Calculated properties

When BaTlO6I (P312) is calculated with DFT (PBEsol) (remark: without LO-TO splitting), the highest zone-center phonon frequency is 666 cm⁻¹.
We ran PET-OMat-S (machine-learned potential) on Al3 As5 B1 In1 (R3m) (remark: without LO-TO splitting) and found that its highest zone-center phonon frequency is 607 cm⁻¹.
We ran DFT (PBEsol) on Sn4SiGe3 (Cm) (-0.5% uniaxial strain along [001]) (remark: without LO-TO splitting) and found that its highest zone-center phonon frequency is 351 cm⁻¹.
When Ag2AlAsS4 (P1) is calculated with PET-MAD-S 1.6 (machine-learned potential) (remark: without LO-TO splitting), the highest zone-center phonon frequency is 491 cm⁻¹.
We ran rigid-ion Morse (force field) on magnesium metasilicate post-perovskite (Cmcm) (remark: without LO-TO splitting) and found that its highest zone-center phonon frequency is 935 cm⁻¹. In experiments on MgSiO3 (R-3), the highest zone-centre phonon is 802 cm⁻¹ (powder, 293 K, Raman spectroscopy).
We ran SG4 on V2WTi (Fm-3m) (at 3 GPa) (remark: without LO-TO splitting) and found that its highest zone-center phonon frequency is 267 cm⁻¹.
When Pd1 Pt7 (Fm-3m) is calculated with HSE06 hybrid DFT (remark: without LO-TO splitting), the highest zone-center phonon frequency is 215 cm⁻¹.
When dicalcium stannate (Ca<sub>2</sub>SnO<sub>4</sub>) (Pbam) is calculated with r2SCAN meta-GGA (remark: without LO-TO splitting), the highest zone-center phonon frequency is 624 cm⁻¹.
We ran DFT (PBEsol) on Cu3 S3 Se1 V1 (R3m) (remark: without LO-TO splitting) and found that its highest zone-center phonon frequency is 444 cm⁻¹.
When Se2 Te2 V1 W1 (P3m1) is calculated with rVV10 (remark: without LO-TO splitting), the highest zone-center phonon frequency is 310 cm⁻¹.
When Mo3Cu (Cmmm) is calculated with DFT (PBEsol) (remark: without LO-TO splitting), the highest zone-center phonon frequency is 267 cm⁻¹.
When Ga2 Sb1 Se4 (I4/m) (at the lattice parameters of Ga<sub>2</sub>SbS<sub>4</sub>) is calculated with DFT (PBEsol) (remark: without LO-TO splitting), the highest zone-center phonon frequency is 289 cm⁻¹.
We ran DFT (PBEsol) on As1 Br2 Pb4 Sb1 (P2/m) (remark: without LO-TO splitting) and found that its highest zone-center phonon frequency is 145 cm⁻¹.
When InGa3P2As2 (R3m) is calculated with DFT (PBEsol) (remark: without LO-TO splitting), the highest zone-center phonon frequency is 356 cm⁻¹.
When CuAu-type copper indium disulfide (+1.5% biaxial strain parallel to (110)) is calculated with r2SCAN meta-GGA (remark: without LO-TO splitting), the highest zone-center phonon frequency is 302 cm⁻¹. Experiment gives unstrained CuInS2 (I-42d) a highest zone-centre phonon of 328 cm⁻¹ (infrared spectroscopy).
When As2 Ca1 Sn1 (I-42d) is calculated with DFT-LDA (remark: without LO-TO splitting), the highest zone-center phonon frequency is 244 cm⁻¹.
We ran PET-OMat-S (machine-learned potential) on Au1 Ir1 Pt1 Ti1 (Pmmm) (remark: without LO-TO splitting) and found that its highest zone-center phonon frequency is 189 cm⁻¹.
We ran r2SCAN+D3(BJ) on La1 Lu1 O6 Sc2 (P3m1) (remark: without LO-TO splitting) and found that its highest zone-center phonon frequency is 659 cm⁻¹.
When Al3 Co1 Cu1 Ni1 (Amm2) is calculated with DFT (PBEsol) (remark: without LO-TO splitting), the highest zone-center phonon frequency is 392 cm⁻¹.
We ran MACE-MPA-0 (machine-learned potential) on Nb1 O4 Sr2 (I4/mmm) (remark: without LO-TO splitting) and found that its highest zone-center phonon frequency is 556 cm⁻¹.
We ran PET-OMAD-S (machine-learned potential) on Ag2 Ba1 Mg1 O8 V2 (P-3) (+2.25% axial strain in the [1-100] direction) (remark: without LO-TO splitting) and found that its highest zone-center phonon frequency is 857 cm⁻¹.
We ran PET-OMat-S (machine-learned potential) on Ag1 Mo4 (I4/m) (remark: without LO-TO splitting) and found that its highest zone-center phonon frequency is 219 cm⁻¹.
When Hf1 Ni1 Si3 Ta1 (Amm2) is calculated with r2SCAN meta-GGA (remark: without LO-TO splitting), the highest zone-center phonon frequency is 400 cm⁻¹.
When Cd2Ni3Si (R-3m) is calculated with HISS (remark: without LO-TO splitting), the highest zone-center phonon frequency is 371 cm⁻¹.
We ran HSE06 hybrid DFT on L10 AuCu (P4/mmm) (+2% uniaxial strain along [100], other dimensions held) (remark: without LO-TO splitting) and found that its highest zone-center phonon frequency is 174 cm⁻¹.
When GaAl4As5 (I-4m2) is calculated with DFT (PBEsol) (remark: without LO-TO splitting), the highest zone-center phonon frequency is 386 cm⁻¹.
We ran r2SCAN meta-GGA on CsCl-type NiMn (+4.5% axial strain along [001] at fixed cross-section) (remark: doubtful; without LO-TO splitting) and found that its highest zone-center phonon frequency is 243 cm⁻¹.
When magnesium diiodide (MgI<sub>2</sub>) (R-3m) is calculated with PBEsol+D3(BJ) (remark: without LO-TO splitting), the highest zone-center phonon frequency is 277 cm⁻¹.
We ran r2SCAN meta-GGA on ZrAl3-type Pd<sub>3</sub>In (I4/mmm) (-1% biaxial strain parallel to (100)) (remark: without LO-TO splitting) and found that its highest zone-center phonon frequency is 206 cm⁻¹.
When In2HfZn3 (P4/mmm) is calculated with PET-OMAD-S (machine-learned potential) (remark: without LO-TO splitting), the highest zone-center phonon frequency is 146 cm⁻¹.
When Al1 Cr3 (Fm-3m) is calculated with r2SCAN meta-GGA (remark: doubtful; without LO-TO splitting), the highest zone-center phonon frequency is 358 cm⁻¹.
When Mo3 Ni2 Ta1 (Fmm2) is calculated with HSE06 hybrid DFT (remark: without LO-TO splitting), the highest zone-center phonon frequency is 337 cm⁻¹.